crystal; space group; case; functional; result; expt.
CoAsTe; P213; -; r2SCAN; volume 17.9 Å³/atom; -
cubic perovskite strontium metasilicate; -; -; r2SCAN0; calculated band gap 6.42 eV; -
Mg2CrTa2O8; P-1, no. 2; -; r2SCAN+U; "largest atomic moment 3.07 μB; magnetisation 0.00 T; lead of parallel spins over the best other order -26 meV per magnetic atom"; -
BeSiO3; Aem2, no. 39; -; HSEsol; calculated band gap 7.51 eV; -
Hf6InSb; Pm-3, no. 200; -; r2SCAN; bulk modulus 116 GPa; -
Ca2MgSiF2; P63/mmc, no. 194; -; HSE06; calculated band gap 1.27 eV; -
TlCu3O2; I4/mmm; -; r2SCAN+U; bulk modulus 40 GPa; -
LaTiN2; Pmmn; double counting: following, bands: r2scan, kelvin: 600, wavelength: 5000; r2SCAN+DMFT at 600 K with no U on the anions, paramagnetic, from the conductivity under 0.5 eV; plasma energy of the conductivity under 0.5 eV by DMFT 4.07 eV; -
LiCrO2; Pnma; -; r2SCAN+rVV10; bulk modulus 172 GPa; LiCrO2 (R-3m): bulk modulus 161 GPa
boron trifluoride; P63/m, no. 176; -; HSE06+D3; volume 14.7 Å³/atom; BF3 (P-1): volume 14.54 Å³/atom (diffraction)
Ag2Be5S6; P-4m2, no. 115; -; HSE06; volume 15.1 Å³/atom; -
Ag2Ga2TeS3; C2; -; AMSET without the carriers' screening of phonons (r2SCAN's bands fitted to HSE06's, with spin-orbit coupling); "share of polar phonons in the pure crystal's scattering of electrons at 600 K 94 %; ratio of the best axis's peak power factor with electrons at 600 K by AMSET to the worst axis's at that doping 1.1; peak power factor with electrons at 600 K by AMSET along the best axis 5.1 μW/(cm K²); conductivity with 10¹⁹ electrons per cm³ at 600 K by AMSET 149 S/cm; mobility with 10¹⁹ electrons per cm³ at 600 K by AMSET 93 cm²/(V s)"; -